Simulation summary

MgZnO2 in P3m1, no. 156 was studied in DFT (PBEsol), where its shear modulus (Hill average) equals 43.17 GPa, its Young's modulus (Hill average) equals 116.8 GPa and its energy relative to the Cm structure equals 1.27 meV/atom.
Within DFT (LDA), Fe2PtNi2 in R-3m (remark: doubtful: it includes the strain energy of another functional's geometry) is found to have a formation energy of 0.05 eV per atom.
Within DFT (PBE), SrCuSb in P63/mmc (-1% uniaxial strain along [0001]) is found to have a density of states within about 0.2 eV of the Fermi level of 0.060 states/eV per atom, an energy relative to the unstrained cell of 0.406 meV/atom and a uniaxial stress, positive in tension of -0.524 GPa.
Fe2Pt2PdNi3 in Pmm2, no. 25 (under uniaxial strain of -4.5% in the [001] direction, other dimensions fixed) was studied in vdW-DF-cx, where its density of states within about 0.2 eV of the Fermi level equals 0.859 states/eV per atom, its spin polarisation near the Fermi level equals -57.36 % and its largest spin moment on one atom equals 2.943 μB.
Within DFT (PBE), MgCdZnTe3 in P3m1, no. 156 ((0001)-plane biaxial strain: +1%, cell clamped out of plane) is found to have a mean distance to the nearest neighbour of 2.775 Å, a shortest distance from Mg to its first shell of neighbours of 2.816 Å and a longest distance from Mg to its first shell of neighbours of 2.827 Å.
Within PET-OMat-S+D3(BJ) (machine-learned potential), GaBNP in P-6m2, no. 187 ((0001)-plane biaxial strain: +1%, cell clamped out of plane) is found to have a lowest optical phonon at the zone centre (negative if imaginary) of -59.22 cm⁻¹.
Within SCAN, SrCaZr2O6 in Fm-3m, no. 225 is found to have a formation energy of -3.56 eV per atom.
rutile (TiO2) ((100) biaxial strain, ε = +1.2%) was studied in Buckingham (force field), where its volume equals 10.2 Å³ per atom. In experiments on unstrained TiO2 (P42/mnm), the volume is 10.39 Å³/atom (diffraction).
CdP4 in P21/c was studied in SevenNet-l3i5 (machine-learned potential), where its formation energy equals -0.09 eV per atom.
Within DFT (r2SCAN), BaSr2Cl6 in P-6, no. 174 ((0001)-plane biaxial strain: -4.5%, cell clamped out of plane) is found to have a hole mass (harmonic mean over directions) of 1.238 m_e, an energy relative to the unstrained cell of 39.63 meV/atom and a mean in-plane stress, positive in tension of -5.685 GPa.
Within DFT (PBE), GeSi5 in P3m1, no. 156 is found to have a formation energy of 0.01 eV per atom.
ZnInGe in F-43m (on the lattice of LiInGe) was studied in revPBE, where its density of states within about 0.2 eV of the Fermi level equals 0.483 states/eV per atom and its mean Fermi velocity equals 9.568 10⁵ m/s.
Within PET-OMAD-S (machine-learned potential), ZnGeN2 in Ima2 (remark: without LO-TO splitting) is found to have a highest zone-center phonon of 866 cm⁻¹. Experimentally, ZnGeN2 (Pna21) has a highest zone-centre phonon of 785.9 cm⁻¹ (single crystal, polarized micro-Raman).
Within SevenNet-l3i5 (machine-learned potential), VZn2Ge in P4/mmm, no. 123 (remark: doubtful: it relaxed to a cell whose proportions differ from the given one's by over 8%) is found to have a formation energy of -0.05 eV per atom.
InBN2 in P3m1, no. 156 was studied in r2SCANh, where its computed band gap equals 1.71 eV.
Within DFT (PBE), AuTe2I in Pmma (+1.5% uniaxial strain along [001]) is found to have an energy relative to the unstrained cell of 0.728 meV/atom and a uniaxial stress, positive in tension of 0.482 GPa.
Within GFN1-xTB (tight binding), SnSi3CGe3 in Cm, no. 8 ((010) biaxial strain, ε = -1.5%) is found to have a volume of 20.0 Å³ per atom.
Within GW (G0W0 from PBEsol), Sr2PdO3 in Immm is found to have a computed band gap of 1.59 eV.
VN in P-6m2, no. 187 (same cell size and shape as NbN) was studied in DFT (PBEsol), where its mean Fermi velocity equals 2.007 10⁵ m/s.
Within LAK, GeAl2HfO6 in P4/mmm, no. 123 (remark: doubtful) is found to have an electron effective mass of 0.48 electron masses.
Within DFT (PBE), YPb2TaO6 in P4/mmm (at 8 GPa) is found to have a change in volume of -4.937 %.
Within HSEsol, CuAu-type InGaAs2 is found to have a computed band gap of 0.28 eV. In the lab, Ga0.5In0.5As (alloy) shows a band gap of 0.8 eV (polycrystal, 100 K, direct, n = 5e16 to 2.5e18 cm-3, photoconductivity).
Within EAM (force field), TiTaCo8Cu2 in R3m, no. 160 is found to have a volume of 12.5 Å³ per atom.
MgCoSn2H6 in Amm2, no. 38 was studied in MACE-MPA-0 (machine-learned potential) (remark: doubtful: it relaxed to a cell whose proportions differ from the given one's by over 8%; without LO-TO splitting), where its highest zone-center phonon equals 2690 cm⁻¹.
Within SevenNet-0 (machine-learned potential), ScGa2Al3N6 in C2/m, no. 12 (remark: without LO-TO splitting) is found to have a highest zone-center phonon of 769 cm⁻¹.
Cd2SeS in F-43m, no. 216 was studied in SevenNet-0 (machine-learned potential), where its volume equals 28.1 Å³ per atom.
Au2Na in Fd-3m (+1.5% uniaxial strain along [110]) was studied in DFT (PBE), where its volume equals 20.9 Å³ per atom. As measured, unstrained Au2Na (Fd-3m) has a volume of 20.16 Å³/atom (diffraction).
WTi2V2C5 in R3m was studied in DFT (PBE), where its volume equals 9.8 Å³ per atom.
Within rSCAN, SiIn in P63mc, no. 186 is found to have a volume of 26.8 Å³ per atom.
Within DFT (r2SCAN), TiRuO3 in R3c, no. 161 (under uniaxial strain of +2% in the [0001] direction, other dimensions fixed) is found to have a mean distance to the nearest neighbour of 1.973 Å, a shortest distance from Ti to its first shell of neighbours of 1.949 Å and a longest distance from Ti to its first shell of neighbours of 2.129 Å.
Within DFT (LDA), GeBi4Te7 in P-3m1, no. 164 (at 2 GPa) is found to have a computed band gap of 0.35 eV. As measured, GeBi4Te7 (P-3m1) at ambient pressure has a band gap of 0.22 eV (0 K).
Within DFT (PBEsol), SnSi4CGe4 in Cm, no. 8 is found to have a formation energy of 0.20 eV per atom.